Simulation summary

| crystal | symmetry | case | theory | remark | result | experimental value |
|---|---|---|---|---|---|---|
| wurtzite CdTe | - | - | HSE06@PBE | - | computed minimum direct band gap 1.482 eV | CdTe (P63mc): band gap 1.47 eV (film, UV-Vis absorption) |
| ordered MoS<sub>0.5</sub>SeTe<sub>0.5</sub> | P3m1 | P3m1 configuration, 23% heteroatomic pairs | r2SCAN+D3(BJ) | - | a-axis length 3.324 Å; lattice parameter c 13.09 Å; density 6.755 g/cm³; average nearest-neighbor distance ⟨d<sub>NN</sub>⟩ 2.522 Å | - |
| Fe4 Ni1 | C2/m | (100)-plane biaxial strain: +1.5% | GGA-PBE | - | first-shell Fe bond distance (max.) 2.619 Å; lattice strain Δd/d<sub>0</sub> of the (100) planes -1.434 % | - |
| Bi1 Rh2 | Fm-3m | - | GGA-PBEsol | - | computed energy band gap 0.00 eV | - |
| Mn3 N1 Ni1 | Pm-3m | - | revPBE | - | DOS within ~0.2 eV of E<sub>F</sub> 0.952 states/eV per atom; spin polarization ratio near the Fermi energy -3.22 %; largest local magnetic moment (spin contribution) 2.099 Bohr magnetons | - |
| As | Im-3m | at 0.5 GPa | GGA-PBE | - | bulk modulus K 88 GPa | As (R-3m) at ambient pressure: bulk modulus 59 GPa |
| GaAl6P7 | Cm | - | MACE-MPA-0+D3(BJ) (machine-learned potential) | - | bulk modulus K 99 GPa | - |
| Li2GeO3 | Cmc21 | - | GGA-PBEsol | - | average volume per atom 10.6 A^3/atom | volume 10.66 Å³/atom (diffraction) |
| O5 Ta2 | Cmmm | optimized from a Cmmm geometry | r²SCAN | without LO-TO splitting | highest phonon wavenumber at q = 0 (without LO–TO splitting) 858 cm^-1 | - |
| O4 Sc1 Ta1 | I-4m2 | - | GGA-PBEsol | - | lowest optical phonon frequency at Γ (imaginary shown as negative) 109.0 cm^-1; average high-frequency dielectric constant 4.803; directionally averaged long-wavelength refractive index 2.192; n<sub>e</sub> − n<sub>o</sub> -0.087 | - |
| KTiS2 | R-3m | - | WC | - | DOS within ~0.2 eV of E<sub>F</sub> 0.433 states/eV per atom; average electron speed at the Fermi level 1.954 10⁵ m/s; spin polarization ratio near the Fermi energy 61.51 %; largest local magnetic moment (spin contribution) 0.713 Bohr magnetons | - |
| Ga3 Li1 Na2 S3 Se3 | P31m | P31m configuration, 33% heteroatomic pairs | HSEsol | doubtful: it includes the strain energy of another functional's geometry | total energy with respect to the P31m configuration with 67% unlike-atom pairs -5.404 meV atom⁻¹ | - |
| Se2 W1 | - | isolated sheet, both in-plane lattice constants changed by +4% | GGA-PBE | - | electron affinity 4.11 eV | - |
| calcite-type InBO<sub>3</sub> | R-3c | - | GW (G₀W₀@PBE) | - | computed minimum direct band gap 5.295 eV | - |
| Al4SbAs3 | P-43m | +1.5% biaxial strain in the (001) plane | HSE06@PBE | - | computed minimum direct band gap 1.237 eV | - |
| In2AlAs3 | P3m1 | -2.4% uniaxial strain along [11-20] | MACE-MPA-0 (machine-learned potential) | - | average volume per atom 27.1 A^3/atom | - |
| Cr1 N2 Ta1 | P4/mmm | AFM, alternating (110) planes | GGA-PBE | - | DOS within ~0.4 eV of E<sub>F</sub> 0.448 states/eV per atom; largest local magnetic moment (spin contribution) 2.598 Bohr magnetons; ΔE vs. ferromagnetic start -37.96 meV per Cr atom | - |
| ordered CdSe<sub>0.5</sub>Te<sub>0.5</sub> | R3m | (0001)-plane biaxial strain: +1.2% | GGA-PBE | - | a-axis length 4.587 Å; lattice parameter c 21.99 Å; density 5.362 g/cm³; average nearest-neighbor distance ⟨d<sub>NN</sub>⟩ 2.740 Å; shortest Cd–neighbor distance in the first coordination shell 2.682 Å; first-shell Cd bond distance (max.) 2.864 Å | - |
| Ca2 F8 Pb1 Sn1 | P4mm | - | optB88-vdW | - | average volume per atom 16.0 A^3/atom | - |
| In1 Li1 O1 | P4/mmm | (110)-plane biaxial strain: -1.6% | DFT-LDA | - | a-axis length 2.935 Å; lattice parameter c 4.352 Å; density 6.107 g/cm³; average nearest-neighbor distance ⟨d<sub>NN</sub>⟩ 2.085 Å; shortest Li–neighbor distance in the first coordination shell 2.039 Å; first-shell Li bond distance (max.) 2.110 Å | - |
| SnSi | F-43m | Pmm2 order with 100% unlike pairs | GGA-PBE | - | total-energy difference E − E(ordered Pmma) -11.85 meV atom⁻¹ | - |
| Hf1 O4 Sn1 | Cmmm | (001)-plane biaxial strain: +3%, cell clamped out of plane | GGA-PBEsol | - | average nearest-neighbor distance ⟨d<sub>NN</sub>⟩ 2.095 Å; shortest Sn–neighbor distance in the first coordination shell 2.104 Å; first-shell Sn bond distance (max.) 2.148 Å | - |
| F6 K1 Mn1 Na1 | P321 | - | PBE+U | - | largest local magnetic moment (spin contribution) 2.980 Bohr magnetons | - |
| Li1 O1 S1 Y1 | P3m1 | - | GGA-PBE | - | stiffness matrix element C13 22.20 GPa; stiffness matrix element C33 221.5 GPa; stiffness matrix element C44 15.90 GPa; ν<sub>H</sub> 0.352; longitudinal sound velocity v<sub>l</sub> (polycrystalline) 5.926 km s⁻¹; polycrystalline shear wave velocity 2.829 km s⁻¹ | - |